According to r²SCAN, ordered Hf$_{0.5}$Zr$_{0.5}$O$_{2}$ in C2/m, #12 has a formation energy of -3.8 eV per atom. At the PBE level, ErFe6Co6B6 in R-3m shows a lattice constant a of 9.402 Å and a lattice constant c of 7.395 Å. According to PBEsol, ScTiC$_{2}$ in R-3m, #166 (+1% uniaxial strain parallel to [0001]) has a mean transverse strain of -0.290 %. According to SevenNet-l3i5 (machine-learned potential), BaFCl in P4/nmm, #129 (using the SrFCl cell parameters) has a lowest optical phonon at the zone centre (negative if imaginary) of 78.77 cm⁻¹. According to r2SCAN+D3(BJ), hexagonal ZnS has an energy relative to the zinc blende structure of 2.85 meV/atom. At the PBE level, omeiite (OsAs2) in Pnnm shows a bulk modulus of 163 GPa. According to PBE, La$_{2}$ScYO$_{6}$ in P4/mmm, #123 has a volume of 15 Å³ per atom. According to PBE+D3(BJ), Mo2Se3Te in P3m1 (+2.4% biaxial strain in the (0001) plane, other dimensions held) has a hole mass (harmonic mean over directions) of 0.963 m_e, an energy relative to the unstrained cell of 14.40 meV/atom and a mean in-plane stress, positive in tension of 4.556 GPa. According to r2SCAN+SOC, AuGaSe$_{2}$ in P-3m1, #164 has a density of states within about 0.2 eV of the Fermi level of 0.346 states/eV per atom and a mean Fermi velocity of 5.218 10⁵ m/s. At the LDA level, ordered In$_{0.5}$Ga$_{0.5}$AlO$_{3}$ in Cm, #8 (uniaxial [001] strain of +1.5%, laterally clamped) shows a calculated smallest direct gap of 2.610 eV. At the PW91 level, NbWGeSi$_{3}$ in Amm2, #38 shows a volume of 15 Å³ per atom. According to PBEsol, Na3As-type Na$_{3}$Sb has a lowest optical phonon at the zone centre (negative if imaginary) of 44.90 cm⁻¹. At the LDA level, Cs$_{2}$MnSe$_{2}$ in Ibam, #72 shows a largest spin moment on one atom of 4.226 μB. At the PBEsol level, Fe$_{3}$Al in Fm-3m, #225 shows a volume of 11 Å³ per atom. At the r²SCAN level, CoSe in P6$_{3}$/mmc, #194 (-3.6% uniaxial strain parallel to [0001]) shows a volume of 14 Å³ per atom. Measurements on unstrained CoSe (P63/mmc) find a volume of 15.12 Å³/atom (diffraction). At the MACE-MPA-0 (machine-learned potential) level, PbAl$_{2}$ZrO$_{6}$ in Imm2, #44 (remark: without LO-TO splitting) shows a highest zone-center phonon of 717 cm⁻¹. At the HSEsol level, AlN in P6$_{3}$/mmc, #194 (uniaxial [11-20] strain of +1.5%, laterally clamped) shows a calculated band gap of 6.1 eV. When unstrained AlN (wurtzite, P63mc) is measured, the band gap is 6.2 eV (298 K). At the PBE level, CsLiCrO$_{4}$ in F-43m, #216 ((111) in-plane biaxial strain of +3%) (remark: doubtful) shows a hole mass (harmonic mean over directions) of 2.807 m_e. According to PBEsol, ordered IrGe$_{0.25}$Si$_{0.75}$ in R3, #146 (using the Co$_{4}$GeSi$_{3}$ cell parameters) has a density of states within about 0.2 eV of the Fermi level of 0.070 states/eV per atom. At the PBEsol level, ordered Mg$_{0.25}$Zn$_{0.75}$O in P-43m, #215 (remark: doubtful: it includes the strain energy of another functional's geometry) shows a formation energy of -1.8 eV per atom. According to PBE, 6H-SiC has a formation energy of -0.3 eV per atom. When it is measured, the formation enthalpy is -65.2 kJ/mol (6H, 298 K). At the PBEsol level, Ti$_{2}$N$_{2}$O in Cmc2$_{1}$, #36 shows a static dielectric constant of 12. According to MACE-MPA-0+D3(BJ) (machine-learned potential), ordered Hf$_{0.25}$Zr$_{0.75}$S$_{2}$ in C2/c, #15 has a volume of 20 Å³ per atom. According to rigid-ion Morse (force field), ordered Sr$_{0.5}$Ca$_{0.5}$O in R-3m, #166 (pressurized to 2 GPa) (remark: without LO-TO splitting) has a highest zone-center phonon of 523 cm⁻¹.